Simulation summary

monoclinic As3Sr2Zn2 in C2/m; r2SCAN; average volume per atom: 24.0 Å^3/atom [expt.: volume = 23.86 Å³/atom (173 K, diffraction)]
tetragonal CaO4Ru in I41/a; r2SCAN (remark: not the ground state); unit cell dimension a: 5.202 Å; unit-cell parameter c: 11.48 Å; theoretical density: 4.386 g/cm3; average nearest-neighbour interatomic distance: 1.892 Å
Ag2SiTe3 in Cm, +2.25% shear strain between [100] and [010]; r2SCAN; average nearest-neighbour interatomic distance: 2.598 Å; shortest Te–X distance (X in the first shell): 2.473 Å; longest Te–neighbour distance in the first coordination sphere: 2.974 Å
trigonal Al6AuNiPt2 in P3m1; r2SCAN+rVV10; ΔHf: -0.78 eV per atom
Sc5Ga3N8 in C222; vdW-DF-cx (remark: doubtful: it includes the strain energy of another functional's geometry); ΔHf: -1.58 eV per atom
tetragonal Au2SbSn in P4/mmm; PBEsol; average volume per atom: 22.6 Å^3/atom
hexagonal C2P2Ti3V in P-6m2, P-6m2 chemical order, 20% hetero-pairs; HSE06; computed band gap Eg: 0.00 eV
tetragonal At2Cd in I-42d; r2SCAN; K0: 8 GPa
cubic In7Ti in Fm-3m; HSE06; wavenumber of the lowest-lying optical phonon at the Brillouin zone centre (negative if imaginary): 31.54 1/cm
trigonal Cs2F6Rh in P-3m1; PBEsol; Hill-averaged shear modulus GH: 9.51 GPa; aggregate Young's modulus Y (VRH): 24.86 GPa; second-order elastic constant C11: 43.19 GPa; second-order elastic constant C12: 19.18 GPa; second-order elastic constant C13: 12.89 GPa; second-order elastic constant C33: 25.84 GPa
orthorhombic ClCr2ISe2 in Pmm2; r2SCAN+rVV10; mh* (harmonic average over directions): 0.397 m0; maximum local spin moment: 3.149 μB
hexagonal In3PtSn2Sr3 in P-62m; PBEsol; computed band gap Eg: 0.00 eV
orthorhombic Al3GaP2Sb2 in Amm2, -3% [001] uniaxial strain; optB88-vdW; CBM effective mass: 0.14 m0
U4ReOsAl6 in P-3m1, +4.5% uniaxial strain along [0001], other dimensions held; PBEsol+SOC; net magnetic moment μ: 0.59 μB per atom
rhombohedral ordered AlP0.2As0.8 in R-3m; PBEsol; ΔHf: -0.26 eV per atom
orthorhombic ZnGeP2 (zinc germanium phosphide) in Pmn21; HSE06; average volume per atom: 20.2 Å^3/atom [expt.: ZnGeP2 (I-42d): volume = 20.05 Å³/atom (diffraction)]
triclinic BaBiO3 (barium bismuthate) in P-1; r2SCAN (remark: doubtful: it includes the strain energy of another functional's geometry); ΔHf: -2.03 eV per atom
orthorhombic Ba3Co in Cmmm; r2SCAN+rVV10; average volume per atom: 45.4 Å^3/atom
rhombohedral BiCa2NbO6 in R3; PBEsol; ΔHf: -2.62 eV per atom
tetragonal CoNi4Pt5 in P4/mmm, strained +5.4% in shear between [110] and [001]; PBEsol+DMFT; largest long-lived d-shell local moment in the paramagnetic state: 1.213 μB; largest instantaneous d-electron local moment: 1.767 μB; quasiparticle mass renormalisation: 1.918
monoclinic Co2Fe3Mn6Ni in Cm, (001)-plane biaxial strain: +0.5%; PET-OMAD-S (machine-learned potential); energy difference ΔE with respect to the unstrained lattice: 0.767 meV per atom; mean biaxial stress (tension positive): 2.421 GPa
Mn23C6 in Fm-3m; r2SCAN (remark: doubtful); computed band gap Eg: 0.00 eV
Ba2SnTe3 in C2/c; PBEsol; average volume per atom: 39.1 Å^3/atom
orthorhombic Hg2Pb2SeTe3 in Pmm2; PBEsol; density of electronic states g(E) within roughly 0.2 eV on either side of the Fermi level: 0.360 states/eV per atom